Simulation summary

BaCaZr2O6 [I-42m, #121] by r²SCANh => theoretical E$_{g}$^dir 5.155 eV
SrIn2TiO6 [R32], on the lattice of SrLa2TiO6 by AM05 => theoretical E$_{g}$^dir 1.058 eV
cubic SeZn [F$\bar{4}$3m], in the ZnS lattice by HSE06@PBE => theoretical E$_{g}$^dir 3.146 eV [measured: unstrained SeZn (wurtzite, P63mc): band gap 2.8 eV (300 K, direct)]
monoclinic AlGaN$_{2}$ [Pm], +1.5% biaxial strain parallel to (100), zero out-of-plane strain by HSE06@PBE => theoretical E$_{g}$^dir 3.216 eV
monoclinic O$_{6}$Ti$_{2}$Zr [C2], (100) in-plane biaxial strain of +1.5% by HSE06 => theoretical E$_{g}$^dir 5.425 eV
hexagonal K$_{2}$Se [P6$_{3}$/mmc], under 0.5 GPa by PBEsol => theoretical E$_{g}$^dir 1.569 eV
hexagonal AlLuO$_{3}$ [P6$_{3}$/mmc] by PBE+D4 => theoretical E$_{g}$^dir 4.077 eV
cubic perovskite BaO$_{3}$Ti, optimization started from an orthorhombic Pmmm cell by HSE06 => theoretical E$_{g}$^dir 3.136 eV [measured: band gap 3.41 eV (thermal gap from high-temperature equilibrium conductivity (above 600 C), conductivity minimum vs PO2)]
cubic double perovskite CdO$_{6}$Sr$_{2}$W [Fm$\bar{3}$m], under 2 GPa by HSE06@PBE => theoretical E$_{g}$^dir 4.906 eV
trigonal N$_{4}$Sn$_{3}$ [P31c] by HSE06@PBE => theoretical E$_{g}$^dir 1.459 eV [measured: N4Sn3 (Fd-3m): band gap 1.6 eV (powder, soft X-ray absorption and emission spectroscopy)]
hexagonal FH$_{2}$La [P6/mmm], -3% strain applied along the [11$\bar{2}$0] axis by PW91 => theoretical E$_{g}$^dir 2.488 eV
pyrophanite (MnO$_{3}$Ti) by PBE+U => theoretical E$_{g}$^dir 2.585 eV
GaBNAs [P-6m2], +2% uniaxial strain along [11-20], other dimensions held by HSE06@PBE => theoretical E$_{g}$^dir 1.258 eV
tetragonal MgO$_{3}$Zr [P4mm] by GW (G₀W₀@PBE) => theoretical E$_{g}$^dir 3.964 eV
MgSiO3 [R3c], +3% uniaxial strain along [0001], other dimensions held by PBE => theoretical E$_{g}$^dir 4.541 eV [measured: unstrained MgSiO3 (enstatite, Pbca): band gap 8.8 eV (300 K, normal-incidence specular reflectance)]
ScGaN2 [P3m1] by SCAN => theoretical E$_{g}$^dir 2.731 eV